DFT results

At the GGA-PBEsol level, In3AlSb2As2 [R3m] (-2.4% biaxial strain in the (0001) plane) shows a frequency of the lowest Γ-point optical mode (negative values denote imaginary frequencies) of 25.80 cm^-1.

At the GGA-PBEsol level, RbI2 [I4/mmm, tetragonal] shows a ΔE_f of -1.22 eV per atom.

At the r2SCAN+D3(BJ)-ATM level, LaLuV2O8 [I-4m2] (remark: without LO-TO splitting) shows a top zone-centre optical mode of 920 cm^-1.

At the GGA-PBEsol level, CdHgSTe [R3m] (-2.4% biaxial strain in the (10-10) plane) (remark: without LO-TO splitting) shows a top zone-centre optical mode of 287 cm^-1.

According to r²SCAN, Mg8SeSTe6 [Pm, monoclinic] has a lattice parameter along the a axis of 7.243 Å, a b of 8.925 Å, a c of 7.722 Å, a mass density of 3.563 g cm⁻³, a mean nearest-neighbour distance of 2.628 Å and an angle β between the conventional lattice vectors a and c of 90.01 °.

At the PET-OMAD-S+D3(BJ) (machine-learned potential) level, In2P2S2Te3Se3 [P1] (remark: doubtful: it relaxed to a cell whose proportions differ from the given one's by over 8%) shows a V/N of 26.4 Å³ per atom.

At the r2SCAN+D3(BJ)-ATM level, NaPtPS2O2 [Ima2, orthorhombic] shows a static ε_r of 6.1.

According to PBE0, Lu2VAsO8 [I-4m2, tetragonal] has a calculated electronic band gap of 5.83 eV.

According to GGA-PBEsol, In4NPAs2 [R3m, rhombohedral] (-1% [1-100] uniaxial strain) has a density of states within about 0.2 eV of the Fermi energy of 0.098 states/eV per atom, a total energy per atom referenced to zero strain of 0.480 meV per atom and a uniaxial stress (+ tensile, − compressive) of -0.666 GPa.

According to PET-OMat-S (machine-learned potential), ZnNiP [P4/nmm, tetragonal] has an incompressibility of 120 GPa.

At the GGA-PBEsol level, Sc2InAl3N6 [P-3m1] shows an incompressibility of 227 GPa.

At the GAM level, CdInPSe [R3m, rhombohedral] shows a Debye temperature from elastic constants of 238.6 K.

At the r²SCAN level, Zr3SeS [Cmcm, orthorhombic] shows a calculated electronic band gap of 0.00 eV.

At the r2SCAN+D3(BJ)-ATM level, Li6TePo2 [Immm, orthorhombic] shows a harmonic average of the effective mass of holes over crystal directions of 0.428 mₑ.

According to r²SCAN, TiVSi [P4/nmm, tetragonal] (ε = +2% along [100], all other strain components zero) has a frequency of the lowest Γ-point optical mode (negative values denote imaginary frequencies) of 161.5 cm^-1.

At the DFT-LDA level, Ca2MgSe3 [P-3m1, trigonal] (in the Ca2MgS3 lattice) shows a calculated min. direct gap of 2.675 eV.

At the HISS level, LuInSe2 [R3m, rhombohedral] (biaxial ε_∥ = +0.5%, (0001) plane) shows a calculated min. direct gap of 2.420 eV, a total energy per atom referenced to zero strain of 0.354 meV per atom and a direction-averaged in-plane stress σ_ip (positive for tension) of 0.408 GPa.

At the GGA-PBEsol level, Zn3AsBr3 [Pm, monoclinic] shows a polycrystalline transverse sound velocity of 1.651 km s⁻¹ and a Debye temperature from elastic constants of 182.8 K.

In the lab, unstrained Si3N4 (P31c) shows an optical gap of 5.6 eV (powder, diffuse reflectance edge). At the HSE level, alpha-silicon nitride [P31c, trigonal] (biaxial ε_∥ = +4.5%, (11-20) plane) shows a calculated min. direct gap of 5.900 eV.

At the HSE level, CdB2GeO6 [R-3] (remark: without LO-TO splitting) shows a top zone-centre optical mode of 1265 cm^-1.

According to PET-MAD-S 1.6 (machine-learned potential), AlSnO3 [P-31m] (remark: without LO-TO splitting) has a top zone-centre optical mode of 747 cm^-1.

According to PET-OMat-S (machine-learned potential), LaIn2BiTe3S [Pm, monoclinic] has a Voigt–Reuss–Hill shear modulus of 10.27 GPa, a Hill-averaged Young's modulus of 26.19 GPa, a maximum zone-centre vibrational frequency of the computational cell of 217.1 cm^-1, a ν_H of 0.275, an aggregate compressional wave velocity V_P of 2.381 km s⁻¹ and a polycrystalline transverse sound velocity of 1.327 km s⁻¹.

At the r²SCAN level, Ca4AsS2Cl [I4/mmm, tetragonal] shows a static ε_r of 12.0.

According to GGA-PBEsol, HgMg3Te4 [Amm2] (remark: doubtful) has a relative permittivity ε_r (electronic contribution, averaged over directions) of 7.677 and a mean long-wavelength refractive index of 2.771.

At the GGA-PBEsol level, BaSrFe2N6 [Fm-3m, cubic] shows a frequency of the lowest Γ-point optical mode (negative values denote imaginary frequencies) of -230.8 cm^-1.

According to GGA-PBEsol, BaS3 (barium trisulfide) [Aea2, orthorhombic] (remark: doubtful) has a static ε_r of 9.8.

According to r²SCAN, Fe2NiTe3 [R-3c, rhombohedral] has a mass density of 8.763 g cm⁻³, a mean nearest-neighbour distance of 2.591 Å, a lattice parameter along the a axis of 6.757 Å, a c of 15.91 Å, a Fe–neighbour distance averaged over the 8 closest atoms of 2.623 Å and a Ni–neighbour distance averaged over the 8 closest atoms of 2.626 Å.

According to r²SCAN, Na4Ag2Br3Cl3 [Amm2, orthorhombic] has a ΔE_f of -1.52 eV per atom.

At the PBEsol+D3 level, Ag3BiS4 [I-42m, tetragonal] (remark: doubtful: it includes the strain energy of another functional's geometry) shows a ΔE_f of -0.06 eV per atom.

At the HSE06+D3(BJ) level, As5P3 [P3m1] shows a density of states within about 0.4 eV of the Fermi energy of 0.130 states/eV per atom, a Voigt–Reuss–Hill shear modulus of 36.22 GPa, a Hill-averaged Young's modulus of 80.47 GPa, a maximum zone-centre vibrational frequency of the computational cell of 413.5 cm^-1, a mixing enthalpy (reference states: P and As, both in space group P-3m1) of 34.38 meV per atom and a ν_H of 0.111.

According to SevenNet-0 (machine-learned potential), AgAlSe2O8 [C2/m] has a V/N of 14.2 Å³ per atom.

When BiFeO3 (perovskite) is measured, the saturation moment per atom is 0.01 μB (in a saturating field, 5 K, weak ferromagnetism of canted antiferromagnet, epitaxial film, SQUID magnetometry). According to r²SCAN, R-phase bismuth ferrite (biaxial ε_∥ = -2%, (0001) plane) has a magnetic moment per atom of 0.00 Bohr magnetons per atom.